Calculated properties

Within DFT-PBE, SrScCu10 (space group P6/mmm) (at 4 GPa) is found to have a DOS within ~0.4 eV of E_F of 0.496 states/eV per atom.

An ultrathin sheet of HgVSe2S (in the HgPSe2S lattice) was studied in DFT-PBEsol, where its E_vac − E_VBM equals 5.29 eV.

Fe2CoPt (space group Cmcm) was studied in EAM (force field), where its G_Hill equals 82.90 GPa and its Young's modulus E in the Hill approximation equals 223.1 GPa.

Within PET-OMat-S+D3(BJ) (machine-learned potential), zinc-blende MgO is found to have an average volume per atom of 12.0 Å^3/atom. In the lab, MgO (Fm-3m) shows a volume of 9.33 Å³/atom (diffraction).

Within PET-OMAD-S (machine-learned potential), Nb2MoRu3Si3 (space group Amm2) is found to have an incompressibility of 237 GPa.

Within DFT-PBE, La3Sn4 (space group Cmcm) is found to have a longest La–X distance (X = first-shell neighbor) of 3.582 Å.

Within LDA (VWN), HgZn2PAs (space group P4mm) is found to have a DOS within ~0.2 eV of E_F of 0.424 states/eV per atom.

Within revPBE+D3(BJ), a sheet of Sb2Te3 (+1% biaxial strain in its plane) (remark: without LO-TO splitting) is found to have a highest-frequency Γ mode without LO–TO splitting of 180 cm^-1.

Within DFT-PBE, YTe (space group F-43m) is found to have a DOS within ~0.2 eV of E_F of 0.709 states/eV per atom, a ⟨v_F⟩ of 4.449 10⁵ m/s, a G_Hill of 1.95 GPa, a Young's modulus E in the Hill approximation of 5.76 GPa and an energy per atom referenced to the P-6m2 structure of 407.2 meV atom⁻¹.

Within MS2, Na3ScF2Cl4 (space group I4/mmm) (remark: doubtful: it includes the strain energy of another functional's geometry) is found to have a formation enthalpy of -2.36 eV atom⁻¹.

Cd2SeTe (space group R3m) was studied in WC, where its average volume per atom equals 30.9 Å^3/atom.

SrCaRu2O6 (space group I-42m) (+2% strain along [100], no Poisson relaxation) was studied in DFT-r2SCAN, where its DOS within ~0.2 eV of E_F equals 0.776 states/eV per atom, its strain energy E_s equals 3.021 meV atom⁻¹ and its axial stress under uniaxial loading (tensile positive) equals 4.513 GPa.

CuCl (space group P4/nmm) was studied in PBE+D3(BJ), where its lowest Γ-point phonon frequency excluding acoustic modes (imaginary reported as negative) equals 46.57 cm^-1.

Mg4SnSiO8 (space group P3m1) was studied in DFT-PBEsol, where its average volume per atom equals 11.3 Å^3/atom.

Within PET-OMat-S (machine-learned potential), an ultrathin sheet of Hf2VSe6 (in-plane strain: -1%, biaxial) is found to have a strain energy E_s of 1.732 meV atom⁻¹ and a mean normal membrane stress (tension positive) of -0.724 N/m.

ZrSi5C6 (space group P3m1) was studied in DFT-r2SCAN, where its directionally averaged hole effective mass (harmonic mean) equals 0.838 m_0.

NaYZr2O6 (space group Amm2) was studied in r2SCAN+D3(BJ), where its calculated band-gap energy equals 4.07 eV.

Within DFT-PBE, an ultrathin sheet of SnPtSe4 (in-plane strain: -3%, biaxial) is found to have an average distance from each atom to its closest neighbor of 2.550 Å, a thickness between the outermost atoms of 3.117 Å, a shortest Se–neighbor distance in the first coordination shell of 2.521 Å and a longest Se–X distance (X = first-shell neighbor) of 2.701 Å.

Cd3Zn3C2Te2 (space group Cmm2) was studied in PET-OMAD-S (machine-learned potential), where its incompressibility equals 70 GPa.

Ga3PAs2 (space group Pmm2) (+2% (100) biaxial strain) was studied in PBEsol+D3(BJ), where its calculated band-gap energy equals 0.49 eV.

Sr2ZrSnO6 (space group I4/m) (-2.4% biaxial strain in the (100) plane) was studied in rigid-ion Morse (force field), where its strain energy E_s equals 16.57 meV atom⁻¹ and its mean biaxial stress (tension positive) equals -8.375 GPa.

Within MACE-MPA-0 (machine-learned potential), TaMoPt4Si6 (space group Pm) is found to have a formation enthalpy of -0.62 eV atom⁻¹.

NaLiNb2Se6 (space group R32) was studied in DFT-PBE, where its average volume per atom equals 23.6 Å^3/atom.

Within vdW-DF2, BaTe3 (space group P-421m) is found to have a G_Hill of 13.56 GPa, a Young's modulus E in the Hill approximation of 34.82 GPa, a C11 of 39.66 GPa, a C12 of 26.59 GPa and a C13 of 15.81 GPa.

Within rSCAN, cubic VN is found to have an average volume per atom of 8.6 Å^3/atom. Experiment gives VN (Fm-3m) a volume of 8.77 Å³/atom (diffraction).

Within DFT-r2SCAN, cementite-type Pd3P (uniaxial strain ε = +1.6% along [010]) is found to have an a-axis lattice constant of 5.935 Å, a b-axis lattice constant of 7.603 Å, a c of 5.239 Å, a mass density of 9.841 g cm⁻³, an average distance from each atom to its closest neighbor of 2.316 Å and a shortest Pd–neighbor distance in the first coordination shell of 2.304 Å. As measured, Pd3P (Pnma) has a = 5.971, b = 7.445, c = 5.166 Å (diffraction, on the paper's own axes). As measured, unstrained Pd3P (Pnma) has a density of 10.275 g/cm³ (x-ray).

8H-ZnS was studied in DFT-PBE, where its electron band mass equals 0.17 m_0. In experiments on ZnS (F-43m), the electron mass is 0.2 m_e (infrared cyclotron resonance in pulsed fields).

willemite-II Si3N4 was studied in DFT-PBE, where its calculated band-gap energy equals 4.02 eV. In the lab, Si3N4 (amorphous) shows a band gap of 5.0 eV (stoichiometric).

MgAgZnPb (space group F-43m) was studied in DFT-PBEsol, where its DOS within ~0.2 eV of E_F equals 0.470 states/eV per atom and its ⟨v_F⟩ equals 10.54 10⁵ m/s.

IrRh2Sn (space group I4/mmm) was studied in DFT-PBEsol, where its average volume per atom equals 15.1 Å^3/atom.

MgHgZn2Te4 (space group P-4m2) was studied in PBE+D3(BJ), where its formation enthalpy equals -0.40 eV atom⁻¹.

Within DFT-PBE, PdCoOS (space group R3m) (+1% (11-20) biaxial strain) is found to have a ⟨v_F⟩ of 2.602 10⁵ m/s, a strain energy E_s of 2.647 meV atom⁻¹ and a mean biaxial stress (tension positive) of 3.114 GPa.